DFT results

r2SCAN gives Pt4O5 [P42/m] a largest atomic magnetic moment of 0.30 μB, a spontaneous magnetization of 0.00 T, a magnitude of the spin polarisation P at the Fermi energy of 0.00 % and a FM stabilisation energy against the most favourable competing order of -9.8 meV per magnetic atom.
r2SCAN gives the (11-21) surface of AgGaS2 [P3m1] a surface energy γ of 0.3 J/m2.
r2SCAN gives the (10-10) surface of Ni2Pd2Au [P-3m1] a surface energy γ of 1.5 J/m2.
When TaFe2 (P63/mmc) is measured, the Young's modulus is 282 GPa (nanoindentation). r2SCAN predicts that TaFe2 [P63/mmc] has an elastic shear modulus of 103 GPa and a tensile modulus of 263 GPa.
r2SCAN gives the (11-21) surface of Ni2SbTe [P-6m2] (spin polarisation off) a vacuum work function of 4.6 eV.
r²SCAN+rVV10 predicts that Fe2SBr2 [C2/m] has a formation enthalpy of -0.6 eV/atom.
r2SCAN predicts that MgCrAs [P4/nmm] has a net spin moment of 0.0 μ_B/atom.
r2SCAN gives Ga2Ge7 [R-3m] a ρ of 5.30 g/cm^3, a decomposition energy (negative if stable) of 18 meV atom⁻¹, an atomization energy per atom of 3.63 eV/atom and a Fermi-level density of states of 0.06 per eV per atom.
r2SCAN gives TmAl3C3 [P63/mmc] (remark: 4f moments left out) a net spin moment of 0.0 μ_B/atom.
r2SCAN predicts that Co4NiRh [P-6] has a V/N of 11 Å³ per atom.
r2SCAN gives RbLiCoMnSe3 [C2/m] a net spin moment of 0.0 μ_B/atom.
r2SCAN gives NaFe4Sb12 [P2/m] a formation enthalpy of 0.1 eV/atom.
r2SCAN predicts that HfSi2O6 [C2/c] has a ρ of 4.82 g/cm^3, a decomposition energy (negative if stable) of 50 meV atom⁻¹ and an atomization energy per atom of 6.90 eV/atom.
r2SCAN predicts that Fe2Co4AlGe [R-3m] has a ρ of 8.11 g/cm^3, a decomposition energy (negative if stable) of -20 meV atom⁻¹, an atomization energy per atom of 4.78 eV/atom and a Fermi-level density of states of 0.16 per eV per atom.
r2SCAN gives Ta2RhZn [R-3m] a formation enthalpy of -0.2 eV/atom.
r²SCAN+rVV10 gives Rb7Li5Cd3Mn2Fe2Se14 [C2] a V/N of 26 Å³ per atom.
r2SCAN gives Sc3MgSi [Cmcm] a V/N of 22 Å³ per atom.
r2SCAN predicts that Pb2Cd4HfO8 [I4/mmm] has a V/N of 15 Å³ per atom.
r2SCAN predicts that CuAuGe [Pmm2] has a V/N of 17 Å³ per atom.
r²SCAN+rVV10 gives Mo2SiO7 [C2] a ρ of 4.83 g/cm^3, a decomposition energy (negative if stable) of 145 meV atom⁻¹ and an atomization energy per atom of 5.94 eV/atom.
HSE06 predicts that SrHgSb2O7 [P4122] has a theoretical minimum direct energy gap of 2.21 eV, a ρ of 7.42 g/cm^3 and a decomposition energy (negative if stable) of 21 meV atom⁻¹.
r²SCAN+rVV10 predicts that CuNiFeKrS4 [P-3] has a ρ of 3.97 g/cm^3, a decomposition energy (negative if stable) of 98 meV atom⁻¹, an atomization energy per atom of 3.64 eV/atom and a Fermi-level density of states of 0.24 per eV per atom.
r2SCAN gives TiO(SO3) [P21/c] a theoretical band-gap energy of 2.3 eV.
r²SCAN+rVV10 predicts that AgCo2InTe6 [P21] (spin polarisation off) has a theoretical band-gap energy of 0.0 eV.